Simulation summary

| compound | space group | system | experimental value | functional | calculated electronic band gap [eV] |
|---|---|---|---|---|---|
| 2H-InAs | - | under biaxial strain of -2% in the (0001) plane | InAs (wurtzite, P63mc): band gap = 0.44 eV (nanostructure, 300 K, polarized photocurrent spectroscopy) | HSE06 | 0.5 |
| trigonal ScBN2 | No. 156 | - | - | HSE06 | 3.3 |
| rutile-type SiO2 | - | 4 GPa | SiO2 (P42/mnm) at ambient pressure: optical gap = 8.75 eV (single crystal, 290 K, optical absorption threshold) | HSE06@PBE | 7.8 |
| TiNbO4 | Cmmm | +2.25% shear strain between [001] and [010] | - | LDA | 0.0 |
| orthorhombic Pb2HfTiO6 | No. 38 | - | - | HSE03 | 3.6 |
| zinc-blende GeC | F-43m | - | - | HSE06 | 2.6 |
| ZrSnS4 | - | 2D sheet | - | GLLB-SC | 1.2 |
| tetragonal GaAl3N4 | No. 115 | under biaxial strain of -1.2% in the (110) plane | Al0.75Ga0.25N (alloy, wurtzite, P63mc): band gap = 5.25 eV (film, 300 K, deep-UV photoluminescence) | PBEsol | 3.1 |
| RbAu5 | P6/mmm | +5.4% shear strain between [1-100] and [11-20] | - | LDA | 0.0 |
| trigonal GaAlN2 | No. 156 | under biaxial strain of +1.5% in the (10-10) plane | - | HSE06@PBE | 3.6 |
| InTe2 | P-3m1 | -2% biaxial strain in the (001) plane | - | PW91 | 0.0 |
| trigonal MgSiN2 | No. 156 | - | MgSiN2 (Pna21): band gap = 5.6 eV (X-ray emission and absorption) | HSE06 | 2.8 |
| Li2MgNb2O7 | I4/mmm | - | - | PBEsol | 1.5 |
| monoclinic Mg2TeS | No. 8 | - | - | B3LYP | 3.9 |
| InGaS2 | - | 2D sheet, uniaxially strained by +1% along a shortest lattice vector, transverse dimensions unchanged | - | PBE0@PBE | 3.3 |
| trigonal InAlP2 | No. 156 | under biaxial strain of +0.5% in the (0001) plane | Al0.5In0.5P (alloy, F-43m): smallest direct gap = 2.69 eV (film, 5 K) | GW (G0W0 from PBE) | 1.9 |